First-principles data

Formula	Space group	Case	Theory	Remark	Result	experiment
TaWMo	I4mm	-	DFT (PBE)	-	calculated energy gap 0.0 eV	-
GeSi₂N₄	Pm	S incorporated on the N sublattice (site 6 of 8), substituted fraction x = 1/16	DFT (PBE)	-	total spin magnetic moment of the cell 1 μ_B; maximum local spin moment 0.234 μ_B	-
CoIr	P4/nmm	-	DFT (PBE)	-	unit cell dimension a 2.700 Å; c lattice constant 14.09 Å	-
ordered W₀.₅Mo₀.₅Te₂	-	ultrathin sheet	r2SCAN meta-GGA	-	electron affinity χ 3.8 eV	-
ordered In₀.₅Al₀.₅As₀.₅P₀.₅	P3m1	-	DFT-LDA	-	calculated energy gap 1.0 eV	-
YInN₂	R-3m	neutral O in an interstitial position, relative to the pure elements, supercell of 28 atoms	WC	doubtful: it includes the strain energy of another functional's geometry	formation energy 0.2 eV	-
Sn3SeTe2	P-3m1	(11-20) surface, 4.5 Å film	DFT (PBEsol)	-	IP 4.7 eV	-
Li₂GaPTe	P4/mmm	(110) surface, 7.6 Å thin film	DFT-LDA	doubtful	D(E) averaged from about 0.2 eV below to about 0.2 eV above EF 0.396 states/eV per atom	-
α-Li₂O	-	(111) surface, 10.6 Å thin film	DFT (PBEsol)	-	surface energy γ 0.6 J m⁻²	-
monoclinic ZrO2	P21/c	(001) surface, 7.8 Å film	PBE0@PBE	-	calculated energy gap 6.6 eV	bulk ZrO2 (P21/c): band gap = 5.5 eV
HfVO4	Pmc21	-	DFT (PBE)	-	D(E) averaged from about 0.4 eV below to about 0.4 eV above EF 0.215 states/eV per atom; spin polarization near EF 84.75 %; maximum local spin moment 1.024 μ_B	-
In2GaAs3	I-4m2	(100) surface, 8.4 Å film	DFT-LDA	doubtful: it includes the strain energy of another functional's geometry	surface energy γ 0.7 J m⁻²	-
ordered Cs₀.₇₅Rb₀.₂₅Br₀.₅I₀.₅	R-3m	neutral vacant Br site, relative to the pure elements, supercell of 32 atoms	r2SCAN meta-GGA	doubtful: it includes the strain energy of another functional's geometry	formation energy 4.4 eV	-
NaAlSi₂O₆ jadeite	-	-	DFT (PBEsol)	-	formation enthalpy -2.9 eV/atom	formation enthalpy = -719.87 kcal/mol (jadeite, 298 K)
ordered Hg₀.₅Zn₀.₅F₂	-	thin film exposing the (100) face, ~10 Å slab cut parallel to {110} of the tetragonal parent structure, with Cl occupying the outermost F sites	DFT-LDA	-	calculated smallest direct gap 0.433 eV	-
ordered Na₀.₅Li₀.₅Ta₀.₅Nb₀.₅S₃	R3	-	MS2	-	calculated energy gap 1.1 eV	-
ZnAl6	R-3m	Ga substituting for Al (site 1 of 3), 1 in 24	DFT (PBE)	-	unit cell dimension a 2.876 Å; mean dopant-site bond length (CN = 12) 2.852 Å; ΔV/V (per-atom volumes) 0.344 %	-
CsI₃	Pnma	-	r2SCAN meta-GGA	-	average volume per atom 50 Å^3/atom	volume = 47.45 Å³/atom (diffraction)
InS	C2/m	sheet, 3 layers	DFT-LDA	-	IP 6.0 eV	-
Co2NiSi6	P-3m1	(10-10) surface, 6.5 Å film	DFT-LDA	-	WF 5.1 eV	-
hexagonal InGaO₃	-	(10-10) surface, 8.6 Å thin film	DFT (PBEsol)	-	IP 6.2 eV	-
TiMoN₂	C2/m	vanadium incorporated on the Mo sublattice (site 3 of 3), substituted fraction x = 1/8	DFT (PBEsol)	-	D(E) averaged from about 0.4 eV below to about 0.4 eV above EF 0.382 states/eV per atom	-
ordered Hf₀.₅Ti₀.₅O₂	Pmn2₁	(100) surface, 3.9 Å thin film	DFT (PBEsol)	-	IP 7.6 eV	-
beta-GaS	P63/mmc	sheet, 4 layers	PBE+D3(BJ)	-	electron affinity χ 4.0 eV	-